First-principles data

Crystal	Space group	System	Functional	Remark	Result	experiment
CdSn$_{3}$Cu$_{2}$O$_{6}$	P4mm	-2.25% biaxial strain in the (001) plane	PBE+D3(BJ)	-	density of states within about 0.4 eV of the Fermi level 0.227 states/eV per atom; spin polarisation near the Fermi level -1.69 %; largest spin moment on one atom 0.103 μB; energy relative to the unstrained cell 10.14 meV/atom; mean in-plane stress, positive in tension -4.959 GPa	-
ZrTi9Ge6	Amm2	-	PET-OMat-S (machine-learned potential)	without LO-TO splitting	highest zone-center phonon 351 cm-1	-
GaIn3O6	R3	-	LDA	-	computed smallest direct gap 1.403 eV	-
Co$_{2}$Ni$_{3}$Si$_{10}$	R-3m	+1.6% biaxial strain in the (0001) plane	PBEsol	-	density of states within about 0.4 eV of the Fermi level 0.238 states/eV per atom; energy relative to the unstrained cell 6.591 meV/atom; mean in-plane stress, positive in tension 5.066 GPa	-
NbW$_{2}$MoS$_{8}$	P-6m2	-	GFN1-xTB (tight binding)	doubtful: it relaxed to a cell whose proportions differ from the given one's by over 8%	bulk modulus 58 GPa	-
ordered CsSnCl$_{1.5}$Br$_{1.5}$	P4mm	-	PBEsol	-	electron effective mass 0.41 m_e	-
AsSbSeTe$_{2}$	-	two-dimensional (2D) nanosheet	PBE	-	formation energy -0.07 eV/atom	-
Si$_{2}$P$_{2}$O	I4/mmm	-	MACE-MPA-0 (machine-learned potential)	-	formation energy -0.73 eV/atom	-
Al8P5As3	Pm	-	PBE	-	hole mass (harmonic mean over directions) 0.356 m_e	-
AlB$_{3}$N$_{4}$	Amm2	at 0.5 GPa	rVV10	-	lattice constant a 2.651 Å; lattice constant b 12.92 Å; lattice constant c 9.430 Å; density 2.374 g/cm³; mean distance to the nearest neighbour 1.518 Å; shortest distance from N to its first shell of neighbours 1.366 Å	-
hexagonal-diamond Ge	P6$_{3}$/mmc	+1% uniaxial strain along [11-20], other dimensions held	GFN1-xTB (tight binding)	-	lowest optical phonon at the zone centre (negative if imaginary) 49.66 cm⁻¹	-
ordered BaZr$_{0.5}$Ti$_{0.5}$O$_{3}$	P4/mmm	+4.5% uniaxial strain along [001]	HSE06	-	computed smallest direct gap 3.812 eV	-
PtPd3Ni2Si3	Amm2	+2% uniaxial strain along [001]	WC	-	computed band gap 0.00 eV	-
LaLuAl$_{2}$O$_{6}$	R32	-1.2% biaxial strain in the (0001) plane	r2SCAN	-	strain normal to the (0001) plane 0.588 %	-
HfTiI8	P2	+0.5% uniaxial strain along [100]	PBE+D3(BJ)	-	longest distance from Ti to its first shell of neighbours 2.950 Å; mean transverse strain -0.111 %	-
RbCd$_{2}$BO$_{3}$F$_{2}$	R32	-	mBJ	-	computed smallest direct gap 6.073 eV	-
MgScGaO4	R3m	-	PBEsol	-	electron effective mass 0.41 m_e	-
Sr$_{3}$HfSn$_{2}$O$_{9}$	Cmmm	-	r2SCAN	-	computed smallest direct gap 3.725 eV	-
zinc-blende GaN	F-43m	-	LDA	without LO-TO splitting	highest zone-center phonon 593 cm-1	highest zone-centre phonon 552 cm⁻¹
ordered Zn$_{0.25}$Cd$_{0.75}$S	P1	-	MACE-MPA-0 (machine-learned potential)	-	volume 24.6 Å³/atom	-
4H-SiC	-	-	PBE	doubtful: it includes the strain energy of another functional's geometry	formation energy -0.27 eV/atom	formation enthalpy -66.6 kJ/mol (4H)
ordered AgGa$_{0.5}$Al$_{0.5}$S$_{2}$	I-4	-	PET-OMAD-S (machine-learned potential)	-	shear modulus (Hill average) 19.30 GPa; Young's modulus (Hill average) 53.01 GPa; elastic constant C11 89.54 GPa; elastic constant C12 65.07 GPa; elastic constant C13 59.95 GPa; elastic constant C33 82.50 GPa	-
WTiO$_{4}$	Pmmm	+3% biaxial strain in the (100) plane	PET-OMAD-S (machine-learned potential)	-	volume 11.2 Å³/atom	-
high quartz (SiO$_{2}$)	-	-	HSE06@PBE	-	computed band gap 7.49 eV	SiO2 (quartz, P3121): band gap 9.0 eV (approximate)